Simulation summary

formula & symmetry & case & theory & remark & result & measured \\
\hline
B11 TiCu & - & - & SevenNet-l3i5 (machine-learned potential) & - & V/N 14.4 Å^3/atom & volume 14.22 Å³/atom (diffraction) \\
CdMnSe$_2$ & C2/m & biaxially strained by -1% in the (010) plane & PBEsol & - & longest center-to-vertex distance in the Se coordination polyhedron 2.822 Å; relative change in the (010) interplanar spacing 1.078 % & - \\
cubic perovskite CaZrO$_3$ & - & - & PBE & without LO-TO splitting & highest-frequency Γ mode without LO–TO splitting 578 cm-1 & - \\
InGaS2 & P-6m2 & - & LDA & - & m$_h$* (harmonic average over directions) 0.276 mₑ & - \\
MgGeO2 & P4/nmm & - & LDA & - & calculated lowest direct band-gap energy E$_{dir}$ 2.157 eV & - \\
BaPbRu$_2$O$_6$ & Imm2 & - & PBE & - & total magnetic moment per atom 0.38 Bohr magnetons per atom & - \\
Tl6SiGeF14 & Cmmm & +2.4% biaxial strain in the (100) plane & PET-OMat-S (machine-learned potential) & - & energy relative to the unstrained structure 2.884 meV atom⁻¹; mean in-plane stress σ$_∥$ (positive = tensile) 1.016 GPa & - \\
Al4P3As & Pmm2 & - & LDA & doubtful & m$_h$* (harmonic average over directions) 0.322 mₑ & - \\
zinc-blende GaN & F-43m & under 3 GPa & GW (G₀W₀@PBE) & - & calculated lowest direct band-gap energy E$_{dir}$ 2.589 eV & GaN (zincblende, F-43m) at ambient pressure: band gap 3.3 eV (low temperature) \\
MnB$_2$ & P6/mmm & biaxially strained by -3.6% in the (11-20) plane & PBE & not the ground state & lowest optical phonon frequency at Γ (imaginary shown as negative) 379.1 cm-1 & - \\
SnReS$_2$Se$_2$ & P3m1 & - & LDA & - & N(E) within ~0.2 eV of E$_F$ 0.516 states/eV per atom; spin polarization near the Fermi level 28.14 %; max. atomic spin moment m$_s$ 0.667 μ_B & - \\
orthorhombic tridymite (SiO2) & C2221 & - & PBE & - & length of lattice vector a 5.047 Å; lattice parameter b 8.911 Å; lattice parameter c 8.388 Å; mass density 2.116 g/cm^3; average nearest-neighbor distance ⟨d$_{NN}$⟩ 1.619 Å; shortest center-to-vertex distance in the Si coordination polyhedron 1.614 Å & a = 5.034, b = 8.755, c = 8.212 Å (diffraction, on the paper's own axes), density 2.26 g/cm³ (α-tridymite, natural mineral) \\
CdZnTe2 & Pmm2 & +1.5% biaxial strain in the (001) plane, other dimensions held & PBEsol & - & m$_h$* (harmonic average over directions) 0.140 mₑ & - \\
ordered TiAl$_{0.5}$Ga$_{0.5}$O$_3$ & R3 & biaxially strained by +3% in the (0001) plane & PBEsol & - & N(E) within ~0.2 eV of E$_F$ 0.464 states/eV per atom; spin polarization near the Fermi level 98.42 %; max. atomic spin moment m$_s$ 0.873 μ_B; energy relative to the unstrained structure 18.55 meV atom⁻¹; mean in-plane stress σ$_∥$ (positive = tensile) 9.940 GPa & - \\
InAlSb2 & P-4m2 & -0.5% uniaxial strain along [100] & PBE+D3(BJ) & - & lowest optical phonon frequency at Γ (imaginary shown as negative) 47.42 cm-1 & - \\
half-Heusler TiPtGe & - & biaxially strained by +0.8% in the (001) plane & PBEsol & without LO-TO splitting & highest-frequency Γ mode without LO–TO splitting 248 cm-1 & - \\